First-principles data

1. MgGe3Zn2O6 (P3m1, no. 156): SevenNet-0 (machine-learned potential) (remark: without LO-TO splitting) top zone-centre optical mode 564 1/cm
2. Sr2SbNbO6 (P4/mmm, no. 123): DFT-PBE E_f -2.33 eV per atom
3. Ti2W2Cu (Cm, no. 8), uniaxial ε_[010] = +2%, ε⊥ = 0: DFT (LDA) density of states within about 0.2 eV of the Fermi energy 1.028 states/eV per atom
4. Al3NO3 (R-3m): MACE-MPA-0 (machine-learned potential) E_f -2.64 eV per atom
5. CaMg2Sb2 (P-3m1, no. 164): GW (G0W0@LDA) calculated Eg^dir 1.944 eV
6. Cu2Mn2AsBi (P4mm): DFT-PBEsol theoretical density 8.882 g/cm3, average distance from each atom to its closest neighbor 2.589 Å, unit-cell edge length a 3.942 Å, length of lattice vector c 6.267 Å, avg. NN distance at the Bi site (9 neighbors) 2.765 Å
7. ordered Si0.5Ge0.5 (P3m1, no. 156): optB88-vdW lowest zone-centre optic mode frequency (negative when imaginary) 56.05 1/cm
8. Sc2GaAlO6 (Cm): DFT-PBE (remark: doubtful: it includes the strain energy of another functional's geometry) E_f -2.92 eV per atom
9. Na2BiSbTe4 (C2/m, no. 12): DFT-PBE calculated band-gap energy 0.82 eV
10. ZrVC2 (C2/m), -1.6% uniaxial strain along [100]: PET-OMat-S (machine-learned potential) strain energy Es 3.068 meV atom⁻¹, uniaxial stress (+ tensile, − compressive) -5.567 GPa
11. MgZrRuAl (F-43m, no. 216): SevenNet-l3i5 (machine-learned potential) E_f -0.28 eV per atom
12. LaEuRu4Al6 (P6/mmm, no. 191): DFT-PBEsol E_f -0.48 eV per atom
13. Co3PtGeSi3 (R3, no. 146): DFT-PBE density of states within about 0.2 eV of the Fermi energy 0.460 states/eV per atom
14. Cu2ScAlO4 (C2/m, no. 12): PET-OMat-S+D3(BJ) (machine-learned potential) V/N 11.3 A^3/atom
15. MoTa2VO8 (Cm, no. 8), under biaxial strain of -0.5% in the (001) plane: DFT-r2SCAN maximum local spin moment 1.634 μB
16. defect chalcopyrite CdGa2Se4 (I-4): DFT-PBE effective mass of electrons 0.14 m₀; vs lab value: electron mass 0.14 m_e (single crystal, 13 K, analysis of measured exciton spectra)
17. CdHgZnTe3 (P3m1, no. 156): PET-MAD-S 1.6 (machine-learned potential) E_f -0.45 eV per atom
18. TaNb2WCo8 (R3m, no. 160), ferromagnetic order: DFT-PBE magnetic moment per atom 0.21 Bohr magnetons per atom
19. GeZrO4 (P4/nbm): DFT-PBE calculated Eg^dir 3.532 eV
20. Mn3NiN (Pm-3m, no. 221), uniaxial strain ∥ [001]: -1.5%: DFT-PBEsol V/N 10.3 A^3/atom; vs lab value: unstrained Mn3NiN (Pm-3m): volume 11.74 Å³/atom (diffraction)
21. MgSO4 (F-43m, no. 216), at 1.5 GPa: MACE-MPA-0 (machine-learned potential) V/N 19.8 A^3/atom; vs lab value: MgSO4 (Pnma) at ambient pressure: volume 11.30 Å³/atom (4 K, diffraction)
22. TiNbN2 (P-6m2, no. 187): vdW-DF-C09 V/N 10.2 A^3/atom
23. MnNiV2O7 (C2): SevenNet-l3i5 (machine-learned potential) (remark: not the ground state) V/N 12.8 A^3/atom
24. Mg6ZnO7 (R-3m), +1.6% uniaxial strain along [0001]: DFT-PBE average transverse strain -0.250 %
25. FeCoSi4 (R-3m, no. 166), at 5 GPa: DFT-PBEsol volumetric strain -2.440 %
26. GeC3O8 (C2, no. 5): CHGNet 0.3.0+D3(BJ) (machine-learned potential) V/N 8.9 A^3/atom
27. PbSi3C2Ge2 (P3m1, no. 156): r²SCAN+rVV10 (remark: doubtful: it includes the strain energy of another functional's geometry) E_f 0.22 eV per atom
28. Pd6AlBBi (P-6, no. 174): PET-OMat-S (machine-learned potential) V/N 15.4 A^3/atom
29. ZnTlGaO4 (R3m), at 4.5 GPa: DFT-PBEsol calculated band-gap energy 0.47 eV
30. BiIn2SbTe6, free-standing 2D crystal, uniaxially strained by -2% along a shortest lattice vector: DFT-PBEsol (remark: doubtful) ionization potential 5.19 eV
31. In4AlP3Sb2 (Cm, no. 8): DFT-r2SCAN calculated Eg^dir 0.314 eV
32. MoFe2Al (I4/mmm, no. 139), under biaxial strain of -4.5% in the (001) plane: DFT-r2SCAN magnetic moment per atom 0.00 Bohr magnetons per atom